| Crystal | Symmetry | System | Theory | Result | observed |
|---|---|---|---|---|---|
| (NH4)2Se4 | C2, no. 5 | - | r2SCAN | electronic contribution to the dielectric constant from r2SCAN 4.49 | - |
| strontium mercury fluoride Sr2HgF6 | Immm, no. 71 | - | r2SCAN | volume 16 Å^3/atom | - |
| orthorhombic CaVO3 | - | - | r2SCAN+U | calculated E_g^dir 0.49 eV | - |
| ruthenium platinum antimonide Ru4Pt4Sb | I41/amd, no. 141 | - | r2SCAN | incompressibility 234 GPa | - |
| IrSeBr | C2/m, no. 12 | - | r2SCAN+D4 | exfoliation energy 16.7 meV/Å² | - |
| Pb3(PF6)F5 | P1 | gap: HSE06 | the Bethe-Salpeter equation (on r2SCAN's bands) | S_1 exciton binding energy (BSE) 1.307 eV; energy of the first bright exciton relative to the lowest singlet exciton 0.000 meV; total oscillator strength of the first bright excitonic transition 1.30 per nm³; oscillator strength f of the lowest-energy bright exciton, maximized over light polarization 3.9 per nm³; ΔE_ST 574.6 meV | - |
| LiBe2BC2 | I4/mmm, no. 139 | - | r2SCAN | volume 8 Å^3/atom | - |
| SrY2Fe2O7 | P42/mnm | - | r2SCAN+U | volume 12 Å^3/atom | - |
| SbPO2F4 | P-1, no. 2 | - | r2SCAN+D4 | magnetization M 0.0 μ_B/atom | - |
| silver tin phosphide AgSn2P2 | R-3m, no. 166 | - | rev-vdW-DF2 | E_f 0.1 eV per atom | - |
| sodium lithium molybdenum oxide NaLiMoO4 | I-4, no. 82 | - | r2SCAN | magnetization M 0.0 μ_B/atom | - |
| lutetium sesquiselenide | C2/m, no. 12 | - | r2SCAN+rVV10 | density 7.73 g/cc; formation energy ΔE_cp relative to the most competing phases 69 meV/atom; cohesive energy per atom 5.48 eV per atom | - |
| BiCrTeO6 | P312, no. 149 | - | r2SCAN | max. atomic moment 2.39 μB; saturation magnetisation μ_0M_s 0.00 T; ferromagnetic stabilization energy relative to the lowest competing magnetic order -9 meV per magnetic atom | - |
| nickel iridium boride NiIrB | Fdd2, no. 43 | - | PBE | calculated energy gap 0.0 eV | - |
| cesium lutetium gold bromide Cs2LuAuBr6 | Fm-3m, no. 225 | - | HSE06 | E_f -1.6 eV per atom | - |
| BiO(PO4) | C2/c, no. 15 | - | r2SCAN | weight fraction released as O2 in the first step 5.0 % | - |
| OsSbTe | P21/c, no. 14 | - | r2SCAN | E_f -0.1 eV per atom | - |
| Ca2GeSiN4 | I-4, no. 82 | - | r2SCAN | volume 13 Å^3/atom | - |
| intermetallic SrZn | Pnma, no. 62 | - | r2SCAN | volume 31 Å^3/atom | - |
| intermetallic ScPtGa | Pnma, no. 62 | - | r2SCAN | magnetization M 0.0 μ_B/atom | - |
| magnesium gallium germanide MgGaGe | P4/nmm, no. 129 | - | PBE | volume 21 Å^3/atom | - |
| nickel telluride Ni3Te2 | P21/m, no. 11 | - | r2SCAN+rVV10 | calculated energy gap 0.0 eV | - |
| intermetallic LiCo3Rh4 | P4/mmm, no. 123 | - | r2SCAN | E_f 0.0 eV per atom | - |
| niobium oxydiiodide | C2, no. 5 | - | PBE | calculated energy gap 0.9 eV | NbOI2 (C2): optical gap = 1.74 eV (nanostructure, 100 nm, optical absorption) |